Task: estimate the r2SCAN result for NbW2Mo5 (space group I4/mmm).
Answer: V/N 16 Å^3/atom

Task: estimate the MACE-MPA-0+D3(BJ) (machine-learned potential) result for Ag2 Al1 S4 Tl1 (space group I-4).
Answer: V/N 23 Å^3/atom

Task: estimate the HSE06 result for Br2 Cl2 Cs2 Mg1 (space group I4/mmm).
Answer: V/N 34 Å^3/atom

Q: What does HSE06 give for In8GaSi (space group P1)?
A: The V/N is 25 Å^3/atom.

Task: estimate the MACE-MPA-0 (machine-learned potential) result for Na2CN2 (space group C2/m).
Answer: V/N 14 Å^3/atom

Q: What does r2SCAN+D3(BJ)-ATM give for F6 Os1 Rb2 (space group Fm-3m)?
A: The V/N is 17 Å^3/atom.

Task: estimate the r2SCAN result for As3 Fe5 Sb1 (space group Imm2).
Answer: V/N 16 Å^3/atom

Q: What does PET-OMat-S (machine-learned potential) give for Cl3 Rb1 Sr1 (space group Pnma)?
A: The V/N is 35 Å^3/atom.

Task: estimate the SCAN0 result for Mg2GeO4 (space group Fd-3m).
Answer: V/N 10 Å^3/atom
In experiments on Mg2GeO4 (Fd-3m), the volume is 10.01 Å³/atom (diffraction).

Task: estimate the MACE-MPA-0 (machine-learned potential) result for Au1 Co2 Cu1 Ni1 Pt3 (space group P-1).
Answer: V/N 14 Å^3/atom

Q: What does r2SCAN give for Ca1 Pd5 Sc4 (space group P4/mmm)?
A: The V/N is 19 Å^3/atom.

Q: What does SevenNet-l3i5 (machine-learned potential) give for Ag1 Ba1 F6 (space group C2/m) (remark: doubtful)?
A: The V/N is 15 Å^3/atom.

Q: What does PBEsol give for ordered Mg0.5Zn0.5Pd (space group Immm)?
A: The V/N is 14 Å^3/atom.

Q: What does r2SCAN+rVV10 give for Co1 Nb2 Si2 (space group C2/m)?
A: The V/N is 14 Å^3/atom.

Task: estimate the HSE12s result for Ba4 Zn1 (space group I4/m).
Answer: V/N 53 Å^3/atom

Q: What does HSE06 give for scheelite-type CsTcO4 (space group I41/a)?
A: The V/N is 22 Å^3/atom.